First-principles data

1. Ru2Pt (space group R32), neutral Pt vacancy, 24-atom cell: PBEsol density of states within about 0.4 eV of the Fermi level 1.077 states/eV per atom
2. TaFe3 (space group No. 225): EAM (force field) bulk modulus 219 GPa
3. MnFeCo2 (space group No. 44): PBEsol lattice constant a 2.801 Å, lattice constant b 3.962 Å, lattice constant c 8.038 Å, density 8.512 g/cm³, mean distance to the nearest neighbour 2.422 Å, shortest distance between two atoms 2.418 Å
4. antiperovskite Sr3PbO (space group No. 221): PBE mean distance to the nearest neighbour 2.814 Å, lattice constant a 5.198 Å, mean distance from Sr to its 2 nearest neighbours 2.599 Å; vs expt.: a = 5.151 Å (cubic antiperovskite)